{"compound": "B4C", "space_group": "Cm", "measured": "B4C (R-3m): bulk modulus = 248 GPa", "method": "PBE+D3", "bulk modulus B_0 [GPa]": 243}
{"compound": "phase II CsNO3", "measured": "a = 10.902, c = 7.74 Å (diffraction)", "method": "r²SCAN", "lattice parameter along the a axis [Å]": 10.917, "unit-cell parameter c [Å]": 7.738}
{"compound": "AsI3", "space_group": "R-3", "measured": "volume = 40.19 Å³/atom (diffraction)", "method": "GGA-PBEsol", "remark": "it relaxed far from the starting structure", "mean atomic volume [Å3/atom]": 36.6}
{"compound": "B2 FeAl", "measured": "volume = 12.32 Å³/atom (diffraction)", "method": "optB86b-vdW", "mean atomic volume [Å3/atom]": 11.7}
{"compound": "hexagonal Na3Sb", "space_group": "No. 194", "system": "after r2SCAN+rVV10 structural relaxation", "measured": "band gap = 1.1 eV (hexagonal, Na3As type, n-type)", "method": "B3LYP", "calculated E_g [eV]": 1.49}
{"compound": "tetragonal AgInSe2", "system": "after r2SCAN+rVV10 structural relaxation", "measured": "band gap = 1.2 eV (powder, optical band gap)", "method": "r²SCAN0", "calculated direct gap E_g^dir [eV]": 1.79}
{"compound": "LaCuOS", "space_group": "No. 129", "method": "HSE06+D3", "formation energy from the elements [eV/atom]": -2.29}
{"compound": "Zr2SnC MAX phase", "space_group": "No. 194", "method": "vdW-DF2", "formation energy from the elements [eV/atom]": -0.64}
{"compound": "Na2In2GeS6", "space_group": "No. 9", "system": "after r2SCAN+rVV10 structural relaxation", "measured": "band gap = 3.17 eV (powder, 298 K, UV-vis diffuse reflectance)", "method": "r²SCAN+rVV10 with independent particles and HSE06's gap, where absorption reaches 1 per μm", "calculated optical bandgap [eV]": 3.56}
{"compound": "Tl6SeI4", "space_group": "No. 128", "measured": "optical gap = 1.86 eV (at an unstated temperature)", "method": "HSE06+D3", "calculated direct gap E_g^dir [eV]": 1.78}
{"compound": "zinc-blende ZnS", "space_group": "No. 216", "measured": "highest zone-centre phonon = 277 cm⁻¹ (Raman scattering at room temperature)", "method": "PET-OMat, harmonic, on a structure that the potential relaxed and DFT didn't", "remark": "without LO-TO splitting", "highest optical phonon frequency at Γ [cm⁻¹]": 260}
{"compound": "monoclinic Al2Mo3O12", "method": "HSE06+D3", "remark": "D3 may have made this false", "calculated E_g [eV]": 5.50}
{"compound": "Li2Mo2O5(SeO3)2", "space_group": "No. 31", "method": "r²SCANh", "lattice parameter along the a axis [Å]": 8.262, "unit-cell parameter b [Å]": 16.646, "unit-cell parameter c [Å]": 19.217}
{"compound": "1T-ZrS2", "space_group": "P-3m1", "measured": "highest zone-centre phonon = 334 cm⁻¹ (1T trigonal, 300 K, micro-Raman spectroscopy)", "method": "HSE06+D3", "remark": "without LO-TO splitting", "highest optical phonon frequency at Γ [cm⁻¹]": 346}
{"compound": "Ni2ZrAl", "space_group": "No. 225", "measured": "a = 6.12 Å", "method": "HSE06+D3", "lattice parameter along the a axis [Å]": 5.994}
{"compound": "fluorite ThO2", "measured": "formation enthalpy = -4.238 eV/atom (face-centered cubic, 298 K)", "method": "optB88-vdW", "formation energy from the elements [eV/atom]": -4.19}
{"compound": "Th3P4-type La3S4", "measured": "volume = 23.76 Å³/atom (diffraction)", "method": "r²SCANh", "mean atomic volume [Å3/atom]": 23.9}
{"compound": "xenotime TmPO4", "method": "r²SCAN0", "remark": "4f levels left out", "calculated direct gap E_g^dir [eV]": 9.50}
{"compound": "Ca4GdO(BO3)3", "space_group": "Cm", "method": "vdW-DF-cx", "net magnetic moment μ [Bohr magnetons per atom]": 0.39}
{"compound": "rock-salt DyAs", "measured": "a = 5.789 Å (NaCl structure)", "method": "vdW-DF2", "lattice parameter along the a axis [Å]": 5.959}
{"compound": "cubic double perovskite Sr2AlNbO6", "method": "LDA", "ion-clamped dielectric constant": 4.63}
{"compound": "fergusonite LaNbO4", "space_group": "No. 15", "method": "HSE06", "formation energy from the elements [eV/atom]": -3.27}
{"compound": "RbPb2Br5", "space_group": "I4/mcm", "system": "on the r2SCAN+rVV10 structure", "measured": "optical gap = 3.47 eV (polarized optical absorption edge)", "method": "B3LYP", "calculated direct gap E_g^dir [eV]": 4.33}
{"compound": "hexagonal Pd2Ge", "space_group": "No. 189", "method": "LAK", "formation energy from the elements [eV/atom]": -0.44}